With PBEsol, we obtain for orthorhombic yttrium scandium aluminum nitride (YSc2AlN4) (space group Fmmm) a ΔEf of -1.7 eV atom⁻¹.
With PET-OMat-S (machine-learned potential), we obtain for RbSn2AsBr2 (space group P-6m2) (remark: without LO-TO splitting) an ω_max(Γ) of 152 cm⁻¹.
With PET-OMat-S (machine-learned potential), we obtain for monoclinic SnSi3O8 (space group C2/m) a mean atomic volume of 9 Å^3/atom.
Calculations on trigonal zirconium tin sulfide (ZrSnS4) (space group P3m1) (+1.5% shear strain between [1-100] and [0001]) with PBE+D3(BJ) yield a ΔE vs. the undeformed cell of 0.139 meV/atom and a tangential stress of 0.138 GPa.
Calculations on trigonal tantalum chromium nitride (Ta5Cr5N12) (space group P321) with MACE-MPA-0 (machine-learned potential) yield an elastic stiffness coefficient c44 of 34.01 GPa, a VRH Poisson's ratio of 0.328, a longitudinal sound velocity vl (polycrystalline) of 5.132 km s⁻¹, a polycrystalline shear wave velocity of 2.594 km s⁻¹ and a Debye temperature from elastic constants of 400.6 K.
Calculations on Al3As2Sb (space group P3m1) with PBEsol (remark: without LO-TO splitting) yield an ω_max(Γ) of 367 cm⁻¹.
Experiment gives InP (F-43m) a shear modulus of 33 GPa, a Young's modulus of 89 GPa, a C11 of 102.2 GPa (single crystal, 298 K), a C12 of 56.1 GPa (zincblende, 300 K), a C44 of 46 GPa (cubic ZnS structure) and a Poisson's ratio of 0.292 (isotropic average of measured elastic constants). With PET-OMAD-S+D3(BJ) (machine-learned potential), we obtain for indium phosphide a GH of 31.23 GPa, a Young's modulus (Voigt–Reuss–Hill average) of 81.72 GPa, an elastic stiffness coefficient c11 of 97.00 GPa, an elastic stiffness coefficient c12 of 58.08 GPa, an elastic stiffness coefficient c44 of 42.89 GPa and a VRH Poisson's ratio of 0.308.
Calculations on Hg6S5Se (space group P3m1) with SevenNet-0 (machine-learned potential) yield a B0 of 46 GPa.